First-principles data

Cu3In (space group No. 59); HSE06; mean atomic volume 14.3 Å3/atom
Rb2BaCd2S4 (space group No. 12); HSE06; mean atomic volume 31.4 Å3/atom
AlGa4PAs4 (space group R3m); r2SCAN; mass density 4.749 g/cm³; mean nearest-neighbour distance 2.424 angstrom; a 3.978 angstrom; cell length c 48.73 angstrom; mean bond length between the Al site and its 4 nearest neighbours 2.444 angstrom
YCd4 (space group No. 11), fixed YGa4 cell; PBEsol (remark: doubtful: a label or description may not fit the structure that was computed); mean first-shell distance at the Cd site 2.922 angstrom
WRu3O8 (space group C2/m), at 5 GPa; PBEsol+U; near-Fermi-level density of states (DOS, window half-width ≈ 0.4 eV) 0.539 states/eV per atom
C4H12F4O2Se2Sn2 (space group P-1), +2.4% uniaxial strain along [100], other dimensions held; rVV10; hole effective mass (harmonic mean over directions) 2.600 mₑ; energy relative to the unstrained structure 0.408 meV per atom; σ (uniaxial, tension positive) 0.439 GPa
Mn2Al (space group No. 139), (110) plane strained biaxially by +1%, remaining dimensions unchanged; r2SCAN; near-Fermi-level density of states (DOS, window half-width ≈ 0.2 eV) 0.948 states/eV per atom; average vF 2.203 10⁵ m/s; energy relative to the unstrained structure 3.816 meV per atom; mean in-plane stress σ∥ (positive = tensile) 5.124 GPa
Cs2CdPH (space group No. 11); r2SCAN; onset energy of strong light absorption (abs. coeff. 10/μm) 2.118 eV; reflectance at 589 nm 26.68 %; n(589 nm) 3.066; imaginary refractive index (589 nm) 0.441; n(193 nm) 1.230; imaginary refractive index (193 nm) 1.334
RaSrO4 (space group C2/m), at 12 GPa; M11; calculated bandgap energy 9.58 eV
C20H17N3O3 (space group No. 1), at 1 gigapascals; HSE06+D3(BJ); calculated minimum vertical band gap 4.095 eV
Rb4TeSSe4 (space group No. 8); HSE06; distance from tellurium to the closest atom in its first coordination shell 2.541 angstrom; longest Te–X distance (X = first-shell neighbor) 2.541 angstrom
Hf4NbC5 (space group No. 87); HSE06; near-Fermi-level density of states (DOS, window half-width ≈ 0.2 eV) 0.148 states/eV per atom
MgZn2Hg2Te5 (space group Cm); PBEsol; mean atomic volume 31.5 Å3/atom
Fe2CoPd8 (space group No. 12); EAM (force field); Hill shear modulus 56.45 GPa; E_VRH 154.6 GPa; Hill-averaged Poisson ratio 0.369; polycrystalline longitudinal elastic wave velocity vl 4.954 km s⁻¹; aggregate shear-wave velocity VS 2.257 km s⁻¹; Debye temperature from elastic constants 314.9 K
C2Cl2FNS (space group No. 19), (001) plane strained biaxially by +3.6%, remaining dimensions unchanged; r²SCAN+D3(BJ); energy relative to the unstrained structure 2.506 meV per atom; mean in-plane stress σ∥ (positive = tensile) 0.477 GPa
Na2LaReN4 (space group I-4); HSE06; mean atomic volume 17.6 Å3/atom
Ca4NiPd3Zn2 (space group No. 5); r2SCAN; mean atomic volume 20.7 Å3/atom
PbHfSe3 (space group No. 38); TASK; onset energy of strong light absorption (abs. coeff. 10/μm) 2.436 eV; reflectance at 589 nm 30.44 %; n(589 nm) 3.461; imaginary refractive index (589 nm) 0.046; n(193 nm) 1.519; imaginary refractive index (193 nm) 1.836
sodium metaniobate (space group No. 99), shear strain of +1.8% between the [001] and [110] directions; GLLB-SC (remark: doubtful); average electron effective mass 0.60 mₑ
MgCo2 (space group No. 227), parallel spins; PBEsol (remark: doubtful); near-Fermi-level density of states (DOS, window half-width ≈ 0.2 eV) 1.248 states/eV per atom
Se2S (space group No. 1), under biaxial strain of -2.4% in the (001) plane; r²SCAN+D3(BJ); mean atomic volume 28.5 Å3/atom
HgO (space group I4/mmm); PBEsol; mean atomic volume 14.1 Å3/atom; vs expt.: HgO (Imm2): volume 16.13 Å³/atom (diffraction)
Hf2SnS2Se4 (space group No. 156); r²SCAN+D3(BJ); ΔHf -1.26 eV per atom
Sc2NiCu2 (space group I4/mmm); MACE-MPA-0 (machine-learned potential); bulk modulus B0 100 GPa
Mg2Cd3S3Se2 (space group No. 44); MACE-MPA-0 (machine-learned potential); mean atomic volume 26.5 Å3/atom
C7H5Br2NO2 (space group No. 2); rVV10 (remark: doubtful); average electron effective mass 5.51 mₑ
LiSc2OsO6 (space group No. 14), under biaxial strain of +1.5% in the (001) plane; r2SCAN; mean atomic volume 10.6 Å3/atom
Nb2TaMoSe8 (space group No. 25); rev-vdW-DF2; ΔHf -0.80 eV per atom
ordered SnS0.5Se0.5 (space group No. 115); r2SCAN; ΔHf -0.10 eV per atom
B5AlN4P2 (space group No. 146), under biaxial strain of -0.5% in the (0001) plane; HSE06; calculated bandgap energy 3.25 eV
Cu2InGaSe4 (space group No. 82); evGW0@PBEsol; calculated bandgap energy 2.05 eV
ordered GeSe0.5Te0.5 (space group No. 123); PBEsol; Hill shear modulus 38.62 GPa; E_VRH 92.72 GPa; elastic tensor component C11 105.7 GPa; elastic tensor component C12 50.60 GPa; elastic tensor component C13 -1.95 GPa; elastic tensor component C33 159.6 GPa